Calculated properties

Q: What does r2SCAN+D3(BJ) give for 2H-niobium diselenide (remark: doubtful: a label or description may not fit the structure that was computed)?
A: The elastic constant C33 is 50.40 GPa and the elastic constant C44 is 7.45 GPa.
Experimentally, NbSe2 (P63/mmc) has a C33 of 54 GPa and a C44 of 19 GPa.

Q: What does r2SCAN give for NiVSb2 (space group P63/mmc)?
A: The elastic constant C33 is 198.4 GPa, the elastic constant C44 is 87.64 GPa, the Poisson's ratio (Hill average) is 0.287, the longitudinal speed of sound in a polycrystal is 4.988 km/s, the transverse speed of sound in a polycrystal is 2.727 km/s and the elastic Debye temperature is 343.4 K.

Q: What does PBEsol give for WRuCu (space group I4mm) (at the lattice parameters of NbRuCu)?
A: The elastic constant C33 is 363.7 GPa, the elastic constant C44 is 107.7 GPa and the largest spin moment on one atom is 0.193 μB.

Q: What does r2SCAN give for LaAuCdAs2 (space group P3m1)?
A: The elastic constant C33 is 70.33 GPa, the elastic constant C44 is 1.81 GPa and the Poisson's ratio (Hill average) is 0.363.

Q: What does HSE06 give for rhombohedral LaAlO3 (space group R-3c)?
A: The elastic constant C33 is 419.0 GPa, the elastic constant C44 is 115.2 GPa, the Poisson's ratio (Hill average) is 0.284, the longitudinal speed of sound in a polycrystal is 7.150 km/s, the transverse speed of sound in a polycrystal is 3.928 km/s and the elastic Debye temperature is 589.5 K.
When it is measured, the C33 is 411 GPa (Brillouin scattering and ultrasound) and the C44 is 121 GPa (Brillouin scattering and ultrasound).

Task: estimate the HISS+SOC result for YPdAl5 (space group P4/mmm).
Answer: elastic constant C33 212.5 GPa, elastic constant C44 63.97 GPa, Poisson's ratio (Hill average) 0.210, longitudinal speed of sound in a polycrystal 6.688 km/s, transverse speed of sound in a polycrystal 4.054 km/s and elastic Debye temperature 508.1 K

Task: estimate the PBEsol result for YRu2Zn3 (space group P6/mmm).
Answer: elastic constant C33 280.2 GPa, elastic constant C44 60.97 GPa, Poisson's ratio (Hill average) 0.341, longitudinal speed of sound in a polycrystal 4.971 km/s, transverse speed of sound in a polycrystal 2.441 km/s and elastic Debye temperature 323.5 K

Task: estimate the r2SCAN result for ScAuAg (space group P4/mmm).
Answer: elastic constant C33 207.3 GPa, elastic constant C44 53.73 GPa and Poisson's ratio (Hill average) 0.332

Task: estimate the PBEsol result for CaMnCl6 (space group R-3).
Answer: elastic constant C33 49.22 GPa, elastic constant C44 19.84 GPa, largest spin moment on one atom 2.785 μB, Poisson's ratio (Hill average) 0.278, longitudinal speed of sound in a polycrystal 3.949 km/s and transverse speed of sound in a polycrystal 2.191 km/s

Q: What does rVV10 give for CuSnBi (space group R-3m)?
A: The elastic constant C33 is 60.40 GPa, the elastic constant C44 is 16.47 GPa, the Poisson's ratio (Hill average) is 0.400, the longitudinal speed of sound in a polycrystal is 2.878 km/s, the transverse speed of sound in a polycrystal is 1.177 km/s and the elastic Debye temperature is 134.5 K.

Task: estimate the PBEsol result for CaZrO3 (space group P4/mbm).
Answer: elastic constant C33 408.2 GPa, elastic constant C44 89.16 GPa, median energy of the optical transitions 7.534 eV, Poisson's ratio (Hill average) 0.254, longitudinal speed of sound in a polycrystal 7.893 km/s and transverse speed of sound in a polycrystal 4.532 km/s

Q: What does PBEsol give for KNaPo (space group P4/nmm)?
A: The elastic constant C33 is 26.63 GPa, the elastic constant C44 is 8.48 GPa, the median energy of the optical transitions is 4.021 eV, the Poisson's ratio (Hill average) is 0.268, the longitudinal speed of sound in a polycrystal is 2.625 km/s and the transverse speed of sound in a polycrystal is 1.478 km/s.

Task: estimate the r2SCAN result for Os4Au5 (space group I4/mmm).
Answer: elastic constant C33 369.4 GPa, elastic constant C44 101.3 GPa, Poisson's ratio (Hill average) 0.355, longitudinal speed of sound in a polycrystal 3.975 km/s, transverse speed of sound in a polycrystal 1.886 km/s and elastic Debye temperature 250.8 K

Task: estimate the HSE06 result for MgTaPd6 (space group P4/mmm).
Answer: elastic constant C33 235.8 GPa, elastic constant C44 97.80 GPa, Poisson's ratio (Hill average) 0.288, longitudinal speed of sound in a polycrystal 4.917 km/s, transverse speed of sound in a polycrystal 2.685 km/s and elastic Debye temperature 359.8 K

Q: What does PBEsol give for MgNi5Sn (space group P4/mmm)?
A: The elastic constant C33 is 220.9 GPa, the elastic constant C44 is 73.99 GPa and the Poisson's ratio (Hill average) is 0.364.

Task: estimate the LDA result for PbGe3 (space group P-4m2).
Answer: elastic constant C33 82.59 GPa, elastic constant C44 37.20 GPa, Poisson's ratio (Hill average) 0.276, longitudinal speed of sound in a polycrystal 3.767 km/s, transverse speed of sound in a polycrystal 2.097 km/s and elastic Debye temperature 232.4 K

Q: What does r2SCAN give for MgScAl6 (space group P4/mmm)?
A: The elastic constant C33 is 157.7 GPa, the elastic constant C44 is 61.08 GPa, the Poisson's ratio (Hill average) is 0.222, the longitudinal speed of sound in a polycrystal is 7.610 km/s, the transverse speed of sound in a polycrystal is 4.548 km/s and the elastic Debye temperature is 580.7 K.

Q: What does PBEsol give for TaPd6Zn (space group P4/mmm)?
A: The elastic constant C33 is 257.4 GPa, the elastic constant C44 is 111.7 GPa, the Poisson's ratio (Hill average) is 0.326, the longitudinal speed of sound in a polycrystal is 4.960 km/s, the transverse speed of sound in a polycrystal is 2.521 km/s and the elastic Debye temperature is 344.1 K.

Task: estimate the r2SCAN+D3(BJ) result for Ge3SSe5 (space group P31m) (at the lattice parameters of Pt3SSe5).
Answer: elastic constant C33 52.41 GPa, elastic constant C44 16.69 GPa and Poisson's ratio (Hill average) 0.358

Q: What does r2SCAN give for Hf2RuAl3 (space group P63/mmc)?
A: The elastic constant C33 is 298.5 GPa, the elastic constant C44 is 117.7 GPa, the Poisson's ratio (Hill average) is 0.238, the longitudinal speed of sound in a polycrystal is 5.662 km/s, the transverse speed of sound in a polycrystal is 3.321 km/s and the elastic Debye temperature is 429.0 K.

Q: What does PBEsol give for ZrAu4 (space group I4/m)?
A: The elastic constant C33 is 203.4 GPa, the elastic constant C44 is 66.28 GPa, the Poisson's ratio (Hill average) is 0.382, the longitudinal speed of sound in a polycrystal is 3.717 km/s, the transverse speed of sound in a polycrystal is 1.624 km/s and the elastic Debye temperature is 210.1 K.

Q: What does HSE06 give for Nb2MoSi2 (space group P4/mbm)?
A: The elastic constant C33 is 322.4 GPa, the elastic constant C44 is 162.4 GPa, the Poisson's ratio (Hill average) is 0.246, the longitudinal speed of sound in a polycrystal is 7.433 km/s, the transverse speed of sound in a polycrystal is 4.315 km/s and the elastic Debye temperature is 576.3 K.

Task: estimate the HSE06 result for Ba6MgCu (space group I4/mmm).
Answer: elastic constant C33 18.07 GPa, elastic constant C44 8.38 GPa, Poisson's ratio (Hill average) 0.214, longitudinal speed of sound in a polycrystal 2.409 km/s, transverse speed of sound in a polycrystal 1.453 km/s and elastic Debye temperature 128.0 K

Task: estimate the optPBE-vdW result for ZnAl2SiN4 (space group I-42m) (at the lattice parameters of ZnAl2GeN4).
Answer: elastic constant C33 253.9 GPa, elastic constant C44 161.7 GPa, Poisson's ratio (Hill average) 0.198, longitudinal speed of sound in a polycrystal 9.063 km/s, transverse speed of sound in a polycrystal 5.561 km/s and elastic Debye temperature 816.2 K

Q: What does r2SCAN give for TiAg2Al5 (space group I4/mmm) (on the lattice of TiCo2Al5)?
A: The elastic constant C33 is 259.0 GPa, the elastic constant C44 is 140.8 GPa, the Poisson's ratio (Hill average) is 0.323, the longitudinal speed of sound in a polycrystal is 7.413 km/s, the transverse speed of sound in a polycrystal is 3.788 km/s and the elastic Debye temperature is 530.4 K.

Q: What does HSE06 give for Ru3Mo3Ni2 (space group P4mm) (at the lattice parameters of W3Mo3Ni2)?
A: The elastic constant C33 is 310.2 GPa, the elastic constant C44 is 119.7 GPa, the Poisson's ratio (Hill average) is 0.263, the longitudinal speed of sound in a polycrystal is 5.770 km/s, the transverse speed of sound in a polycrystal is 3.274 km/s and the elastic Debye temperature is 446.8 K.

Task: estimate the r2SCAN result for MgRu2CoC (space group P4/mmm).
Answer: elastic constant C33 403.2 GPa, elastic constant C44 114.3 GPa, Poisson's ratio (Hill average) 0.259, longitudinal speed of sound in a polycrystal 7.096 km/s, transverse speed of sound in a polycrystal 4.046 km/s and elastic Debye temperature 581.9 K

Task: estimate the PBEsol result for Ir3Al3Si (space group R-3m) (at the lattice parameters of Co3Al3Si).
Answer: elastic constant C33 663.1 GPa, elastic constant C44 140.1 GPa, Poisson's ratio (Hill average) 0.338, longitudinal speed of sound in a polycrystal 6.895 km/s, transverse speed of sound in a polycrystal 3.411 km/s and elastic Debye temperature 493.6 K

Task: estimate the rVV10 result for Pt2S3Te (space group P3m1).
Answer: elastic constant C33 36.23 GPa, elastic constant C44 26.85 GPa and Poisson's ratio (Hill average) 0.251

Task: estimate the r2SCAN result for CaInI3 (space group R3m).
Answer: elastic constant C33 19.66 GPa, elastic constant C44 9.68 GPa, Poisson's ratio (Hill average) 0.288, longitudinal speed of sound in a polycrystal 2.496 km/s, transverse speed of sound in a polycrystal 1.362 km/s and elastic Debye temperature 124.7 K

Q: What does r2SCAN give for Ni6CuAgAl4 (space group I4/mmm)?
A: The elastic constant C33 is 187.3 GPa, the elastic constant C44 is 121.3 GPa, the Poisson's ratio (Hill average) is 0.340, the longitudinal speed of sound in a polycrystal is 5.879 km/s, the transverse speed of sound in a polycrystal is 2.895 km/s and the elastic Debye temperature is 423.5 K.

Task: estimate the PBEsol result for CsAcS2 (space group P63/mmc).
Answer: elastic constant C33 57.68 GPa, elastic constant C44 17.26 GPa, Poisson's ratio (Hill average) 0.280, longitudinal speed of sound in a polycrystal 3.452 km/s, transverse speed of sound in a polycrystal 1.908 km/s and elastic Debye temperature 195.9 K